[DFT-PBEsol] TiNbCN [R3m], Zr substituting for Ti, 1 in 7: lattice constant a = 3.079 Å, lattice constant c = 15.21 Å, mean distance from the doped site to its 6 nearest neighbours = 2.220 Å, change in volume per atom = 1.956 %
[LAK] ordered PbS0.5Se0.5 (110) [P4mm], film thickness 18.4 Å: electron affinity = 3.13 eV
[PBEsol+D3] zincblende AlN (110), film thickness 7.8 Å (remark: doubtful: it includes the strain energy of another functional's geometry): surface energy = 2.84 J/m²
[DFT-PBE] YNi5 [P6/mmm], neutral Y-on-Ni antisite (6-fold site), 36-atom cell: density of states within about 0.4 eV of the Fermi level = 1.036 states/eV per atom, spin polarisation near the Fermi level = -22.32 %, net spin moment of the cell = 5.948 μB, largest spin moment on one atom = 0.289 μB
[DFT-PBEsol] KSbS2 (001) [C2/c], film thickness 5.8 Å: electron affinity = 3.58 eV
[PBE+D3] GaIn2Se2S [Cm], isolated sheet, 2 layers thick (remark: doubtful): ionization energy = 5.52 eV
[HSE06@PBE] ZnCd2MgTe3S [P1]: computed band gap = 1.93 eV
[HSE06@PBE] diamond cubic Si (001) [Fd-3m], slab thickness 13.7 Å, H-passivated: electron affinity = 3.61 eV
[rev-vdW-DF2] VSeTe [P-3m1], isolated sheet, 1L (remark: doubtful): work function = 5.47 eV
[PBE+D3(BJ)] ordered Ga0.625Al0.375Se [P3m1], Ge substituting for Al (site 3 of 3), sublattice concentration 1/9: substitution energy = 1.74 eV
[PBEsol+D3] indium aluminum oxide InAlO3 [R3c]: electron effective mass = 0.28 electron masses
[r²SCAN+D3(BJ)] Mo2W2S5Se3 [Cm]: lattice constant a = 12.76 Å, lattice constant b = 3.222 Å, lattice constant c = 11.14 Å, density = 6.999 g/cm³, mean distance to the nearest neighbour = 2.429 Å, β of the conventional cell = 97.63 °
[DFT-r2SCAN] WTaS2Se2 [P-6m2]: density of states within about 0.4 eV of the Fermi level = 0.338 states/eV per atom
[r²SCAN+D3(BJ)] HfZrS3Te [Cm], sheet, 5 layers (remark: doubtful): electron affinity = 5.09 eV
[DFT-r2SCAN] ordered Sn1.5Ge0.5C (11-20) [P3m1], film thickness 5.7 Å: work function = 4.36 eV
[MACE-MPA-0 (machine-learned potential)] Al3GaZnMg5O12 [Cm]: bulk modulus = 152 GPa
[PET-OMat-S (machine-learned potential)] C [Fd-3m]: shear modulus (Hill average) = 493.2 GPa, Young's modulus (Hill average) = 1066 GPa, elastic constant C11 = 1000 GPa, elastic constant C12 = 136.3 GPa, elastic constant C44 = 538.9 GPa, Poisson's ratio (Hill average) = 0.081; vs observed: shear modulus = 532.6 GPa (diamond, single crystal, GHz-ultrasonic interferometry), Young's modulus = 1140 GPa (single crystal, GHz ultrasonic interferometry), C11 = 1079.2 GPa (diamond, single crystal, isotopically enriched, 99.2% 13C, Brillouin scattering), C12 = 124.5 GPa (diamond, 300 K), C44 = 575.8 GPa (diamond, single crystal, 298 K), Poisson's ratio = 0.07 (diamond, indenter)
[PBE+D3] α-Bi2SeO5 [Aem2], neutral O vacancy (site 4 of 6), 32-atom cell, from the pure elements (remark: doubtful: it includes the strain energy of another functional's geometry): formation energy = 2.54 eV
[DFT-PBEsol] osmium tin sulfide OsSnS [Pmn21]: lattice constant a = 3.056 Å, lattice constant b = 5.607 Å, lattice constant c = 6.263 Å, density = 10.55 g/cm³, mean distance to the nearest neighbour = 2.416 Å, shortest distance between two atoms = 2.324 Å
[r²SCAN+D4] alpha-Al2O3 (remark: doubtful: it includes the strain energy of another functional's geometry): formation energy = -3.42 eV per atom; vs observed: formation enthalpy = -1669.8 kJ/mol (α, 298 K)
[SevenNet-0 (machine-learned potential)] Sc9B3In2Sn [P-3m1]: bulk modulus = 72 GPa
[RPBE] ordered Hf0.5Zr0.5O2 (010) [Pc], film thickness 15.9 Å: computed band gap = 3.82 eV
[RPBE] WC-type TaC (11-20) [P-6m2], film thickness 10.6 Å: work function = 3.96 eV; vs observed: TaC (Fm-3m): work function = 3.8 eV
[DFT-PBE] pyrite-type OsS2 [Pa-3], Ta substituting for Os, 12.5% Ta: net spin moment of the cell = 1.094 μB, largest spin moment on one atom = 0.354 μB